{"compound": "InGaZnO4", "space_group": "R3m", "system": "-1.5% uniaxial strain along [0001]", "measured": "InGaZnO4 (amorphous): density 5.9 g/cm³ (film, X-ray reflectivity)", "method": "PBEsol", "lattice parameter a [Å]": 3.334, "c [Å]": 25.41, "D_calc [g/cm^3]": 6.391, "average nearest-neighbor distance ⟨dNN⟩ [Å]": 1.979, "shortest bond length from Ga to its first coordination sphere [Å]": 1.925, "longest Ga–neighbour distance in the first coordination sphere [Å]": 1.958}
{"compound": "ScTaAl2As2", "space_group": "F222", "method": "LDA", "density of states within about 0.2 eV of the Fermi energy [states/eV per atom]": 0.442}
{"compound": "BaSr2Cl6", "space_group": "P-6", "method": "PBEsol", "remark": "doubtful", "harmonic average of the effective mass of holes over crystal directions [m0]": 1.244}
{"compound": "cubic perovskite Br3CsSr", "method": "PBE", "ν_VRH": 0.292, "isotropic aggregate VP [km/s]": 2.811, "vt (polycrystal) [km/s]": 1.524, "Debye characteristic temperature from elastic data [K]": 143.6}
{"compound": "BaMgN4Ta2", "space_group": "I-4m2", "method": "PBE", "D_calc [g/cm^3]": 8.905, "average nearest-neighbor distance ⟨dNN⟩ [Å]": 2.151, "lattice parameter a [Å]": 4.726, "c [Å]": 9.676, "average distance from the Ba site to its 6 nearest neighbors [Å]": 2.507}
{"compound": "ordered Si0.125Ge0.875", "space_group": "P3m1", "system": "under uniaxial strain of -3% in the [0001] direction", "method": "LDA", "mean atomic volume [Å³/atom]": 21.4}
{"compound": "Bi2FeO6Ru", "space_group": "C2/m", "system": "under an applied pressure of 3 GPa", "method": "HSE03", "total magnetic moment per atom [μB per atom]": 0.60}
{"compound": "MnTe", "space_group": "Fm-3m", "system": "+1.5% biaxial strain in the (111) plane, other dimensions held", "measured": "unstrained MnTe (P63/mmc): ordered moment 4.62 μB (single crystal, for Mn, 2 K, single-crystal neutron diffraction)", "method": "RPBE", "remark": "not the ground state", "DOS(EF) [states/eV per atom]": 0.469, "Fermi-surface average of vF [10⁵ m/s]": 4.860, "spin polarization ratio near the Fermi energy [%]": 16.63, "largest single-site spin moment (m_max) [Bohr magnetons]": 4.458, "strain energy Es [meV atom⁻¹]": 2.988, "mean in-plane stress (negative in compression) [GPa]": 1.341}
{"compound": "cubic LaAlO3", "space_group": "Pm-3m", "system": "+3% uniaxial strain along [110]", "measured": "unstrained LaAlO3 (Pm-3m): volume 11.11 Å³/atom (diffraction)", "method": "r²SCAN+D3(BJ)", "mean atomic volume [Å³/atom]": 11.0}
{"compound": "Zr2Al3C4", "space_group": "P63/mmc", "system": "+2% biaxial strain in the (11-20) plane", "method": "SevenNet-l3i5 (machine-learned potential)", "mean atomic volume [Å³/atom]": 12.5}
{"compound": "AlP2Sc", "space_group": "P3m1", "method": "PET-OMat-S (machine-learned potential)", "bulk modulus [GPa]": 67}
{"compound": "K3Nb2O9Ta", "space_group": "Cm", "method": "PBEsol", "electron effective mass [m0]": 0.51}
{"compound": "MnP-type NiSi", "space_group": "Pnma", "measured": "formation enthalpy -85.3 kJ/mol (298 K)", "method": "LDA", "ΔHf [eV per atom]": -0.61}
{"compound": "Ag2CuSn", "space_group": "P3m1", "system": "under an applied pressure of 8 GPa", "method": "r2SCAN", "mean atomic volume [Å³/atom]": 16.8}
{"compound": "ordered BaZr0.5Ti0.5O3", "space_group": "P4mm", "method": "PBEsol", "remark": "doubtful", "harmonic average of the effective mass of holes over crystal directions [m0]": 1.240}
{"compound": "Mo3NbW2", "space_group": "C2/m", "system": "biaxial ε∥ = -1.6%, (001) plane", "method": "PET-MAD-S 1.6 (machine-learned potential)", "strain energy Es [meV atom⁻¹]": 9.169, "mean in-plane stress (negative in compression) [GPa]": -5.785}